DFT results

NiRu [Pm-3m] (on the lattice of NiFe) was studied in DFT (r2SCAN), where its computed E_g equals 0.00 eV. Within HLE17, Se2W [R-3m, #166] is found to have a computed E_g of 0.00 eV. Experimentally, Se2W (2H, P63/mmc) has a band gap of 1.2 eV. Ge2Sn3 [Cm, #8] (strained +1.2% in shear between [100] and [010]) was studied in DFT (LDA), where its computed E_g equals 0.00 eV. CrPt5 [P4/mmm, #123] (biaxial ε_∥ = +0.5%, (001) plane) was studied in DFT (r2SCAN), where its computed E_g equals 0.00 eV. As2Cu3O8 [P-1, #2] (uniaxial strain ∥ [100]: -2.25%) was studied in hybrid DFT (HSE06) (remark: not the ground state), where its computed E_g equals 3.29 eV. Cu3Sb [Pm-3m] was studied in DFT (r2SCAN), where its computed E_g equals 0.00 eV. Within LDA (VWN), Rb2CaMgAs2 [P-4m2] is found to have a computed E_g of 0.91 eV. Within hybrid DFT (HSE06), In2N6Sc3Y [Amm2, #38] (biaxial ε_∥ = -1.2%, (001) plane) is found to have a computed E_g of 1.76 eV.